Simulation summary

Formula & Symmetry & System & Method & Result & measured \\
\hline
Si2As3PO14 & P1 & +2% biaxial strain in the (001) plane & DFT (PBEsol) & a 4.584 Å; unit cell dimension b 6.622 Å; lattice constant c 7.291 Å; mass density 4.157 g/cm³; mean distance to the closest neighbouring atom 1.665 Å; shortest Si nearest-neighbour distance 1.775 Å & - \\
Cs2Pb2Cl3IBr2 & Pmm2 & -1% biaxial strain in the (001) plane & DFT (PBEsol) & a 5.521 Å; unit cell dimension b 6.023 Å; lattice constant c 11.64 Å; mass density 4.604 g/cm³; mean distance to the closest neighbouring atom 3.042 Å; shortest Pb nearest-neighbour distance 2.772 Å & - \\
Fe₃P₂O₁₀ & No. 12 & +1% uniaxial strain along [100] & DFT (PBE) & a 13.76 Å; unit cell dimension b 5.241 Å; lattice constant c 5.163 Å; mass density 3.700 g/cm³; mean distance to the closest neighbouring atom 1.655 Å; shortest Fe nearest-neighbour distance 1.863 Å & - \\
titanium aluminide & No. 129 & +1% uniaxial strain along [110] & DFT (PBEsol) & a 2.943 Å; lattice constant c 7.450 Å; mass density 3.853 g/cm³; mean distance to the closest neighbouring atom 2.745 Å; shortest Ti nearest-neighbour distance 2.745 Å; longest Ti bond length in the first coordination shell 2.943 Å & unstrained TiAl (γ, P4/mmm): density 3.7 g/cm³ \\
thallium pyrovanadate & No. 164 & - & DFT (PBE) & a 6.076 Å; lattice constant c 7.914 Å; mass density 6.770 g/cm³; mean distance to the closest neighbouring atom 2.019 Å; shortest V nearest-neighbour distance 1.704 Å; longest V bond length in the first coordination shell 1.814 Å & a = 5.939, c = 7.732 Å (293 K, diffraction); Tl4V2O7 (phase not stated): density 8.21 g/cm³ (292 K) \\
zinc-blende SnGe & - & at 2 GPa & DFT (PBEsol) & a 6.039 Å; mass density 5.771 g/cm³; mean distance to the closest neighbouring atom 2.615 Å; shortest Ge nearest-neighbour distance 2.615 Å; longest Ge bond length in the first coordination shell 2.615 Å; relative volume variation -3.407 % & - \\
ZnSnCTe & No. 24 & - & DFT (PBE) & a 5.375 Å; unit cell dimension b 5.493 Å; lattice constant c 12.14 Å; mass density 6.000 g/cm³; mean distance to the closest neighbouring atom 2.303 Å; shortest Sn nearest-neighbour distance 2.227 Å & - \\
HfWO₅ & No. 107 & at 1.5 GPa & DFT (PBE) & a 5.323 Å; lattice constant c 9.602 Å; mass density 5.400 g/cm³; mean distance to the closest neighbouring atom 1.874 Å; shortest O nearest-neighbour distance 1.821 Å; longest O bond length in the first coordination shell 2.021 Å & - \\
O3-type NaRuO₂ & - & -3% uniaxial strain along [0001] & DFT (PBE) & a 3.137 Å; lattice constant c 15.50 Å; mass density 5.886 g/cm³; mean distance to the closest neighbouring atom 2.164 Å; shortest O nearest-neighbour distance 2.096 Å; longest O bond length in the first coordination shell 2.096 Å & unstrained NaRuO2 (R-3m): a = 3.018, c = 16.493 Å (diffraction) \\
AlIn₃N₄ & No. 8 & -2.25% biaxial strain in the (010) plane & DFT (r2SCAN) & a 12.32 Å; unit cell dimension b 3.495 Å; lattice constant c 5.821 Å; mass density 6.404 g/cm³; mean distance to the closest neighbouring atom 2.006 Å; shortest N nearest-neighbour distance 1.885 Å & - \\
Ba2SnTiO6 & P4/mmm & -1% biaxial strain in the (110) plane & DFT (PBE) & a 4.111 Å; lattice constant c 8.115 Å; mass density 6.506 g/cm³; mean distance to the closest neighbouring atom 2.182 Å; shortest O nearest-neighbour distance 1.951 Å; longest O bond length in the first coordination shell 2.106 Å & - \\
Ga3AlN4 & P-43m & - & DFT (PBEsol) & a 4.466 Å; mass density 5.446 g/cm³; mean distance to the closest neighbouring atom 1.915 Å; shortest N nearest-neighbour distance 1.895 Å; longest N bond length in the first coordination shell 1.947 Å & - \\
Pb₂BiNbO₆ & No. 25 & - & rev-vdW-DF2 & a 3.942 Å; unit cell dimension b 7.964 Å; lattice constant c 5.408 Å; mass density 7.943 g/cm³; mean distance to the closest neighbouring atom 2.091 Å & - \\
theta-dinickel silicide & No. 194 & at 10 GPa & DFT (r2SCAN) & a 3.826 Å; lattice constant c 4.844 Å; mass density 7.866 g/cm³; mean distance to the closest neighbouring atom 2.280 Å; mean bond length between the Si site and its 11 nearest neighbours 2.417 Å & Ni2Si (NiAs type, P63/mmc) at ambient pressure: a = 3.797, c = 4.898 Å (high-temperature phase, above 1214 C); Ni2Si (θ, hexagonal, P63/mmc) at ambient pressure: density 7.88 g/cm³ (X-ray) \\
Zn₂NBr & - & sheet & DFT (PBE) & a 3.534 Å; mean distance to the closest neighbouring atom 2.107 Å; geometric thickness (center to center of the outermost atoms) 3.670 Å; shortest Zn nearest-neighbour distance 1.905 Å; longest Zn bond length in the first coordination shell 2.051 Å & - \\
Mn₃CuP₂O₉ & No. 2 & - & PBE+U & a 6.331 Å; unit cell dimension b 6.760 Å; lattice constant c 9.419 Å & - \\